CaPdCu2 (space group R3m)
functional: PET-OMat-S (machine-learned potential)
mean atomic volume: 19.1 Å³ per atom

MgIn2SnAs4 (space group I-42m, no. 121), (001) plane strained biaxially by +1.5%
functional: HSE06
mean atomic volume: 28.4 Å³ per atom

NbTe2 (space group R3m, no. 160)
functional: r2SCAN+rVV10
mean atomic volume: 27.3 Å³ per atom
experiment: NbTe2 (C2/m): volume 26.20 Å³/atom (diffraction)

NbNi2Al (space group P4/mmm, no. 123)
functional: HSE06
mean atomic volume: 12.8 Å³ per atom

Ta2MoSi6 (space group C222, no. 21)
functional: PBEsol
mean atomic volume: 14.0 Å³ per atom

LaRh2Si2N (space group I4/mmm)
functional: PBEsol
mean atomic volume: 15.6 Å³ per atom

Ti3S2Se4 (space group P3m1, no. 156)
functional: rVV10
mean atomic volume: 21.5 Å³ per atom

Ag4Au2TaNbSe8 (space group P-4m2)
functional: r2SCAN+SOC
mean atomic volume: 29.2 Å³ per atom

PtNiSi (space group P4/nmm, no. 129)
functional: PBEsol
mean atomic volume: 12.5 Å³ per atom

SrCdS2O8 (space group P-3m1, no. 164)
functional: r2SCAN
mean atomic volume: 14.5 Å³ per atom

Cr4N (space group Cmmm)
functional: r2SCAN
mean atomic volume: 10.3 Å³ per atom

ScNi4Cu (space group F-43m, no. 216), pressure: 2 GPa
functional: HSE06
mean atomic volume: 12.2 Å³ per atom

delta′-Ti2N (space group I41/amd), -3% biaxial strain in the (100) plane
functional: HSE06
mean atomic volume: 11.9 Å³ per atom
experiment: unstrained Ti2N (I41/amd): volume 12.58 Å³/atom (diffraction)

Ta2NbV3 (space group R-3m)
functional: r2SCAN-L
mean atomic volume: 15.9 Å³ per atom

WC-type TaC (space group P-6m2)
functional: r2SCAN
mean atomic volume: 11.5 Å³ per atom
experiment: TaC (Fm-3m): volume 11.04 Å³/atom (diffraction)

PtNiCuAl3 (space group P3m1, no. 156), -1.2% axial strain in the [1-100] direction
functional: r2SCAN
mean atomic volume: 13.0 Å³ per atom

Cu2CdSiSe2Te2 (space group C2, no. 5)
functional: MACE-MPA-0 (machine-learned potential)
mean atomic volume: 26.0 Å³ per atom

IrOCl (space group P3m1, no. 156)
functional: rVV10
mean atomic volume: 15.0 Å³ per atom

Au2CuPS4 (space group I-4, no. 82)
functional: SCAN+rVV10
mean atomic volume: 19.0 Å³ per atom

L12 PtNi3 (space group Pm-3m, no. 221)
functional: r2SCAN+rVV10
mean atomic volume: 11.8 Å³ per atom

Cu2CdSnSSe3 (space group Cm, no. 8), +1% axial strain in the [010] direction
functional: HSE06
mean atomic volume: 24.1 Å³ per atom

Ag5BrI4 (space group I4/mmm), +1% biaxial strain in the (110) plane
functional: r2SCAN
mean atomic volume: 28.2 Å³ per atom

LaLiOSe (space group P4/nmm, no. 129)
functional: vdW-DF-C09
mean atomic volume: 18.6 Å³ per atom

Bi3GaSe6 (space group R3m, no. 160)
functional: r2SCAN+D3(BJ)+SOC
mean atomic volume: 26.9 Å³ per atom

CaZrTiPt2 (space group I-4m2, no. 119)
functional: HSE06
mean atomic volume: 21.6 Å³ per atom

F (space group R-3m)
functional: rVV10
remark: doubtful: two programs disagree under rVV10
mean atomic volume: 13.3 Å³ per atom

Al4S4TeSe (space group Imm2, no. 44)
functional: r2SCAN+D4
mean atomic volume: 24.7 Å³ per atom

HfSnSi2O8 (space group I-4m2, no. 119)
functional: r2SCAN0+SOC
mean atomic volume: 10.5 Å³ per atom

MgPd3Ag2 (space group P-3m1, no. 164)
functional: WC
mean atomic volume: 15.7 Å³ per atom

As3P (space group P-3m1, no. 164)
functional: LDA
remark: doubtful: it relaxed to a cell whose proportions differ from the given one's by over 8%
mean atomic volume: 21.3 Å³ per atom

SrLa2Hg3 (space group P4/mmm, no. 123)
functional: PET-MAD-S 1.6 (machine-learned potential)
mean atomic volume: 30.3 Å³ per atom

AgBr (space group P4_2/mnm, no. 136)
functional: PBEsol
mean atomic volume: 30.4 Å³ per atom
experiment: AgBr (Fm-3m): volume 24.07 Å³/atom (diffraction)